At the r²SCAN level, tetragonal HfTa2Al4 (space group I4/mmm) shows a volume per atom of 17 Å^3/atom.

At the HSE level, rhombohedral NaPt2Te3 (space group R-3m) shows a computed smallest direct gap of 0.802 eV.

At the HSE level, monoclinic Cu2ZrSeS2 (space group Cm) shows a maximum zone-centre vibrational frequency of the computational cell of 364.6 cm^-1 and a mixing enthalpy with respect to C2/m Cu2ZrS3 and C2/m Cu2ZrSe3 of 2.173 meV per atom.

According to AM05+U, zinc aluminate spinel ((110) plane strained biaxially by -3%) has a computed band gap of 4.6 eV.

In the lab, PtCoO2 (R-3m) shows a resistivity of 1.82 μΩ cm (in the basal plane, 295 K, ion-beam-patterned bars) and a resistivity of 2.1 μΩ cm (delafossite, single crystal, in the basal plane, 295 K, four-probe a.c. transport). According to GGA-PBEsol, PtCoO2 delafossite has a phonon-induced electrical resistivity parallel to the basal plane at 300 K of 2.561 μΩ-cm, a ρ_ph(300 K) along c of 1407 μΩ-cm, an e-ph coupling constant of 0.075 and an electron mean free path λ (300 K) of 56.14 nm.

At the r²SCAN level, tetragonal PdAuZn (space group I4mm) shows a phonon-induced electrical resistivity parallel to the basal plane at 300 K of 6.457 μΩ-cm, a ρ_ph(300 K) along c of 5.304 μΩ-cm, an e-ph coupling constant of 0.250 and an electron mean free path λ (300 K) of 19.07 nm.

At the MACE-MPA-0 (machine-learned potential) level, tetragonal ZrCuSi2 (space group P4/nmm) (remark: without LO-TO splitting) shows a highest-frequency Γ mode without LO–TO splitting of 328 cm^-1.

According to DD-RSH-CAM, tetragonal Cs2MgH4 (space group I4/mmm) (uniaxial [100] strain of -0.8%) has a computed smallest direct gap of 5.471 eV.

At the HISS level, tetragonal Ti2W (space group I4/mmm) ((001) plane strained biaxially by -3%) shows a N(E) within ~0.2 eV of E_F of 1.051 states/eV per atom, an average v_F of 3.210 10⁵ m/s, a strain-induced change in total energy of 16.42 meV per atom and an average in-plane stress (tensile positive) of -5.739 GPa.

At the HSE level, hexagonal BaLaCu4 (space group P6/mmm) (lattice fixed to that of BaLaZn4) shows a N(E) within ~0.2 eV of E_F of 0.590 states/eV per atom.

At the HSE level, rhombohedral AlBAsSb (space group R3m) (at 8 GPa) shows a N(E) within ~0.2 eV of E_F of 0.222 states/eV per atom and an average v_F of 11.96 10⁵ m/s.

According to HSE, RuPtAl2 (space group P4/mmm) has a lowest zone-center optical phonon frequency (negative if imaginary) of 142.6 cm^-1.